With r2SCAN+U, we obtain for the cadmium nickel oxide CdNiO2 (#166) a formation energy per atom of -1.21 eV atom⁻¹. Calculations on Bi4O5Se (Cmme) with r2SCAN+rVV10 yield a V/N of 18.0 A^3/atom. Calculations on the cesium zirconium nitride CsZr2N3 (#139) with r2SCAN yield a crystallographic density Dx of 5.98 g/cm3 and a signed distance to the hull of all other phases (positive above) of 22 meV/atom. Calculations on cubic CsClO4 (gap: HSE06) with the Bethe-Salpeter equation (on r2SCAN's bands, from HSE06's gap) yield a first bright exciton energy (based on the HSE06 gap) of 6.10 eV. Calculations on the thallium mercury fluoride Tl3Hg2F7 (#139) with r2SCAN yield a total magnetic moment per atom of 0.00 μB/atom. Calculations on the ytterbium indium silicide Yb2InSi2 (#127) with r2SCAN yield a calculated electronic band gap of 0.00 eV. With PBE, we obtain for the praseodymium ruthenium silicide PrRu4Si2 (#65) (spin-unpolarized) a V/N of 16.3 A^3/atom. Calculations on the beryllium vanadium nitride Be3VN3 (#187) with HSE06 yield a calculated minimum vertical gap between the valence and conduction bands of 1.81 eV. With r2SCAN, we obtain for the cesium thallium chloride Cs2TlCl5 (#123) a formation energy per atom of -1.65 eV atom⁻¹. With r2SCAN+U, we obtain for the strontium cobalt oxide SrCoO3 (#63) a max. atomic moment of 2.93 Bohr magnetons, a spontaneous magnetization of 0.00 T and a FM stabilisation energy against the most favourable competing order of -191.6 meV per magnetic atom. In the lab, SrCoO3 (cubic perovskite, Pm-3m) shows an ordered moment of 2.1 μB (polycrystal, for Co, electrochemical synthesis) and a saturation moment per atom of 0.5 μB. With r2SCAN+rVV10, we obtain for the barium zinc antimonide BaZnSb2 (#139) a shear modulus μ of 27 GPa and a Young's modulus of 67 GPa. Calculations on LiMnAs (P4222) with r2SCAN yield a formation energy per atom of -0.68 eV atom⁻¹. Calculations on Eu2SiO4 (#12) with PBEsol with Hubbard-I f levels yield a calculated energy gap within Hubbard-I (either gapless or with a 4f level as a gap edge) of 2.2 eV. With r2SCAN, we obtain for AuPS4 (#12) (remark: the crystal is unstable) an energy released on O2 uptake of 5.13 eV per molecule. Calculations on Li5Ho3(CN2)7 (#12) with r2SCAN+rVV10 yield a shear modulus μ of 14 GPa and a Young's modulus of 39 GPa. With r2SCAN, we obtain for Li2TiTeO6 (#34) a formation energy per atom of -2.19 eV atom⁻¹. With r2SCAN+U, we obtain for Fe2Cr2O3F6 (#167) a max. atomic moment of 4.04 Bohr magnetons, a spontaneous magnetization of 0.00 T and a FM stabilisation energy against the most favourable competing order of -86.1 meV per magnetic atom. Calculations on Mn2O(PO4) (#15) with r2SCAN+U yield a crystallographic density Dx of 3.97 g/cm3 and a signed distance to the hull of all other phases (positive above) of 20 meV/atom. With PBE, we obtain for the potassium rhodium phosphide KRh2P2 (#139) a crystallographic density Dx of 4.98 g/cm3, a signed distance to the hull of all other phases (positive above) of -124 meV/atom, an energy of cohesion of 4.62 eV atom⁻¹ and a DOS at EF of 0.30 per eV per atom. With HSE06, we obtain for Cu3BrCl2 (#119) a calculated electronic band gap of 2.35 eV. With PBE, we obtain for Ti2NiAs2 (P63/mmc) a total magnetic moment per atom of 0.00 μB/atom. Calculations on the cadmium nickel technetium oxide CdNiTcO4 (#74) with r2SCAN+U yield a max. atomic moment of 1.74 Bohr magnetons, a spontaneous magnetization of 0.14 T and a FM stabilisation energy against the most favourable competing order of -48 meV per magnetic atom. With HSE06, we obtain for the sodium calcium bismuth oxide NaCaBiO3 (#144) a calculated minimum vertical gap between the valence and conduction bands of 3.50 eV. Calculations on nevskite (BiSe) (P-3m1) with PBE yield a calculated electronic band gap of 0.00 eV.